DFT results

formula  symmetry  theory  remark  formation energy from the elements [eV per atom]  expt.
SrAu4Ag  F-43m  PET-MAD-S 1.6 (machine-learned potential)  -  -0.42  -
CsTlTe  P3m1, No. 156  DFT-r2SCAN  -  -0.80  -
NaInS2  R-3m, No. 166  DFT-PBEsol  -  -0.92  -
GaAt3  C2/m, No. 12  rVV10  -  -0.39  -
Y2BC3  Imm2, No. 44  r2SCAN+SOC  doubtful: it includes the strain energy of another functional's geometry  0.12  -
ScPtAg  I4mm, No. 107  DFT (LDA)  -  -0.74  -
WMoPt2  Cmmm, No. 65  DFT-HSE06  doubtful: it includes the strain energy of another functional's geometry  -0.24  -
Sc2TeS2  Cc, No. 9  DFT-PBEsol  -  -1.65  -
Hf2MoN3  Immm, No. 71  DFT-PBEsol  -  -1.38  -
MgLaCuP2  P3m1, No. 156  DFT-PBEsol  -  -0.92  -
BeZn3Te4  P3m1, No. 156  PET-OMAD-S+D3(BJ) (machine-learned potential)  -  -0.28  -
Pd2AgSn  Fm-3m  MACE-MPA-0 (machine-learned potential)  -  -0.38  -
LaCoCu2  R3m, No. 160  DFT-PBEsol  -  -0.03  -
WSi  P2_13, No. 198  PET-MAD-S 1.6 (machine-learned potential)  -  -0.19  -
Ti4Pt3NiGe4  R3m, No. 160  PET-OMat-S (machine-learned potential)  -  -0.81  -
AuCuIn4  I422, No. 97  SCAN+rVV10  -  -0.14  -
Ca2Cu2SbAs  Imma, No. 74  DFT-r2SCAN  -  -0.78  -
LaLu3S8  P1, No. 1  DFT-PBEsol  -  -1.75  -
NbZnIn2  P4/mmm  MACE-MPA-0 (machine-learned potential)  -  0.06  -
Cu2AgAu  P2/m, No. 10  DFT (LDA)  -  0.06  -
Hf3Si4C7  R3m  vdW-DF3-opt2  -  -0.11  -
Cs3F2Br  P-3m1, No. 164  r2SCAN+SOC  -  -2.58  -
SnHf2SiO8  P2/m, No. 10  DFT-HSE06  -  -2.79  -
FePtP  P4/nmm  SevenNet-l3i5 (machine-learned potential)  -  -0.52  -
Ti2SSeTe2  P3m1, No. 156  DFT (LDA)  -  -0.86  -
Ta5W3N8  C2/m  r2SCAN+SOC  -  -0.76  -
Cr3Si-type Mo3Si  -  RPA@r2SCAN  -  -0.28  formation enthalpy = -125.2 kJ/mol (298 K, combustion calorimetry)
Ag3Ga  Pm-3m, No. 221  PBEsol+SOC  -  -0.02  -
CoPdSn4  P4/mmm, No. 123  DFT-PBEsol  -  -0.28  -
Al2Sn4O11  P-1  PBEsol+D3(BJ)  doubtful: it includes the strain energy of another functional's geometry  -2.06  -
Sn4GeSe5  R-3m, No. 166  optB88-vdW  -  -0.42  -
Ga2STe2  Imm2  DFT-PBEsol  -  -0.39  -